Computed values

Q: What does MACE-MPA-0 (machine-learned potential) give for Ti8N3O2 [C2/m, no. 12]?
A: The ΔEf is -1.70 eV per atom.

Q: What does HSE06 give for a neutral vacant Al site (site 2 of 2) in Ti8Al4C3N [P2/m, no. 10] (relative to the pure elements, supercell of 32 atoms) (remark: doubtful: it includes the strain energy of another functional's geometry)?
A: The ΔEf is 3.44 eV.

Q: What does vdW-DF2 give for Mn replacing Ir in Ca3Ir2Ge4 [C2/m, no. 12] (1 in every 8 substituted)?
A: The D(E) averaged from about 0.4 eV below to about 0.4 eV above EF is 0.481 states/eV per atom, the spin polarization near the Fermi level is -5.29 %, the total spin moment per cell is 1.611 μ_B and the largest single-site spin moment (m_max) is 1.820 μ_B.

Q: What does PBEsol give for the (001) facet of Pd2Al [Pnma, no. 62] (d_slab = 11.7 Å)?
A: The surface formation energy is 1.92 J m-2.

Task: estimate the r2SCAN result for a neutral vacant La site in LaZrGe [P4/nmm, no. 129] (calculated in a cell of 24 atoms) (remark: doubtful: the result may have an error that comes from the set-up or the analysis).
Answer: mean outward displacement of first-shell atoms from the defect site 0.004 angstrom

Task: estimate the SevenNet-0 (machine-learned potential) result for Bi replacing Ge in IrNiGe2Si2 [R-3m, no. 166] (1 in every 8 substituted) (remark: doubtful: it relaxed to a cell whose proportions differ from the given one's by over 8%).
Answer: substitutional energy 0.62 eV

Task: estimate the PBEsol+DMFT result for Ni replacing Ru (next to 1 Ag, 7 Al, 2 Co and 4 Ru) in Ru3CoAgAl5 [Cm, no. 8] (1 in every 9 substituted).
Answer: highest long-lived on-site d-electron moment in the paramagnetic (PM) phase 1.709 μ_B and max. instantaneous d moment 1.926 μ_B

Q: What does r2SCAN give for neutral interstitial Cu in CuCoCr4S8 [F-43m, no. 216] (calculated in a cell of 28 atoms)?
A: The D(E) averaged from about 0.4 eV below to about 0.4 eV above EF is 0.251 states/eV per atom, the spin polarization near the Fermi level is 68.67 %, the total spin moment per cell is 29 μ_B and the largest single-site spin moment (m_max) is 2.915 μ_B.

Q: What does HISS give for a neutral vacant vanadium site (site 2 of 2) in V2CrGaO6 [R3, no. 146] (calculated in a cell of 40 atoms)?
A: The computed largest gap near EF is 3.360 eV, the computed HOMO-LUMO energy gap ΔEHL is 3.360 eV, the total spin moment per cell is 1 μ_B and the largest single-site spin moment (m_max) is 2.587 μ_B.

Q: What does SevenNet-0 (machine-learned potential) give for In substituting for Al in Au7Al3 [P63mc] (1 in 12)?
A: The substitutional energy is 0.39 eV.

Task: estimate the PBEsol result for Sn replacing Pb (6-fold site) in PbS [P21/m, no. 11] (1 in every 16 substituted).
Answer: computed largest gap near EF 0.367 eV and computed HOMO-LUMO energy gap ΔEHL 0.367 eV
Experiment gives undoped PbS (Fm-3m) a band gap of 0.41 eV (powder, diffuse reflectance).

Task: estimate the HSE06 result for Pd substituting for Au in NbAu2 [P6/mmm] (1 in 18).
Answer: substitutional energy -0.79 eV